formula; symmetry; system; method; remark; result; experiment
skippenite (Bi2Se2Te); R-3m; sheet, 2 layers; HSE06@PBE; -; calculated band gap 1.1 eV; bulk Bi2Se2Te (alloy, R-3m): band gap 0.25 eV (ARPES at 10-80 K)
Sn4As3 (tin arsenide); R-3m, no. 166; -; PBE+D3(BJ); -; V/N 25 Å^3/atom; volume 24.76 Å³/atom (diffraction)
TiTaNbC3 (titanium tantalum niobium carbide); I4mm, no. 107; -; PBE; -; near-Fermi-level density of states (DOS, window half-width ≈ 0.4 eV) 0.315 states/eV per atom; -
CdTeMoO6; P-421m, no. 113; freestanding sheet, 1 layer; PBE0@PBE; -; ionization potential (IP) 9.3 eV; -
SnSSe; P3m1, no. 156; freestanding sheet, 2 layers; PBE+D3(BJ); -; electron affinity (EA) 5.5 eV; -
lanthanum oxide (La2O3); P6/mmm, no. 191; -; PBE; -; "unit-cell parameter a 6.367 angstrom; cell length c 3.285 angstrom"; -
Cs2Ge2Br3I3; Cm, no. 8; -; PBEsol; -; "unit-cell parameter a 8.136 angstrom; unit-cell edge length b 8.083 angstrom; cell length c 11.40 angstrom"; -
yttrium niobate (YNbO4); P2/c, no. 13; (001) surface, 13.1 Å film; PBE0@PBE; -; ionization potential (IP) 8.8 eV; -
hcp titanium (11-20); -; 10.3 Å film; MEAM (force field); -; surface formation energy 2.4 J/m2; Ti (P63/mmc): mean surface energy 1.7 J/m²
3R-Nb2CS2; -; -; rev-vdW-DF2; -; near-Fermi-level density of states (DOS, window half-width ≈ 0.4 eV) 0.303 states/eV per atom; -
MgSc4CdAl2 intermetallic; R-3m, no. 166; Al_Cd[0] center, 32-atom cell, from the pure elements; PBE; doubtful: it includes the strain energy of another functional's geometry; E_form -0.5 eV; -
ScInAlAs3 (scandium indium aluminum arsenide); P3m1, no. 156; In_i[0] center, 24-atom cell; r2SCAN; -; near-Fermi-level density of states (DOS, window half-width ≈ 0.4 eV) 0.265 states/eV per atom; -
ordered Mg0.5Hg0.5Se; Cm, no. 8; V_Hg[0] center, under +2% of biaxial strain in the (10-10) plane ({211} on the underlying cubic axes), 36-atom cell; LDA; -; "calculated widest gap in the density of states around EF 0.378 eV; calculated occupied-unoccupied gap 0.000 eV"; -
lanthanum diantimonide (LaSb2); Cmce, no. 64; -; PBE+D3(BJ); doubtful; near-Fermi-level density of states (DOS, window half-width ≈ 0.4 eV) 0.397 states/eV per atom; -
Pt2Si3; P63/mmc; Pd substituting for Pt, 1 in 12; PBE; -; "unit-cell parameter a 3.936 angstrom; cell length c 12.11 angstrom; mean distance between the dopant and its 8 nearest neighbours 2.558 angstrom; lattice volume change on a per-atom basis -0.079 %"; -
ScSbTe3; P2/m, no. 10; freestanding sheet, 3 layers; PBE+D3(BJ); -; calculated band gap 0.3 eV; -
CrMnSb2 (chromium manganese antimonide); Pnnm, no. 58; vanadium replacing Mn, 1 in 8; r2SCAN; -; "unit-cell parameter a 6.042 angstrom; unit-cell edge length b 7.010 angstrom; cell length c 4.060 angstrom; mean distance between the dopant and its 8 nearest neighbours 2.838 angstrom; lattice volume change on a per-atom basis 0.001 %"; -
breithauptite (nickel antimonide); P63/mmc, no. 194; (10-10) surface, 13.8 Å film; PBE; -; work function 4.5 eV; -
CrReO4 (chromium rhenium oxide); P-43m, no. 215; -; PBEsol; doubtful: differences from other cells or methods may come from unequal k-meshes, smearings or other settings; largest on-site spin moment 2.923 μB; CrReO4 (C2/m): ordered moment 1.91 μB (for Cr, 2 K, neutron powder diffraction)
ordered W0.5Mo0.5O3; Pmn21, no. 31; freestanding sheet, 1 layer; r2SCAN+rVV10; doubtful; ionization potential (IP) 8.5 eV; -
ordered Ga0.75Al0.25As (11-20); P3m1, no. 156; 4.1 Å film; PBE; -; calculated band gap 1.9 eV; Ga0.75Al0.25As (alloy, F-43m): band gap 1.81 eV (film, 300 K, direct, reflectivity)
WMo2C3 (tungsten molybdenum carbide); P-6m2, no. 187; -; PBEsol; -; near-Fermi-level density of states (DOS, window half-width ≈ 0.4 eV) 0.200 states/eV per atom; -
CoNiTi2O6 (cobalt nickel titanium oxide); R3, no. 146; -; HSE06; not the ground state; net magnetization 0.5 μ_B/atom; -
In3GaP2As2; P1, no. 1; Cd_In center (site 2 of 3), 1 in 12; PBE; -; substitutional energy 0.8 eV; -
Ru2ZnGe (ruthenium zinc germanide); P4/mmm, no. 123; (110) surface, 4.2 Å film; r2SCAN; -; surface formation energy 1.9 J/m2; -
GeSe2; I-42d; (110) surface, 12.8 Å film; LDA; -; ionization potential (IP) 6.3 eV; -
RbKSeBr3Cl3; R3m, no. 160; -; PBE+D3(BJ); -; V/N 30 Å^3/atom; -
Sn2GeSi3N8; C2, no. 5; Ge_Sn[0] center, 28-atom cell, from the pure elements; SevenNet-0 (machine-learned potential); -; E_form -0.7 eV; -
Hg2ZnTeS2; Imm2; -; r2SCAN; -; "aggregate shear-wave velocity VS 1.647 km/s; Debye temperature from elastic wave velocities 184.7 K"; -
InAlO3 (indium aluminum oxide); P63/mmc, no. 194; (10-10) surface, 8.5 Å film; PBEsol; -; electron affinity (EA) 4.4 eV; -
Li9Al4 intermetallic; P-1, no. 2; Ge_Al center (site 1 of 2), 1 in 8; PBEsol; -; near-Fermi-level density of states (DOS, window half-width ≈ 0.4 eV) 0.243 states/eV per atom; -
MoSeTe; Cm, no. 8; -; vdW-DF; doubtful; me* 0.59 mₑ; -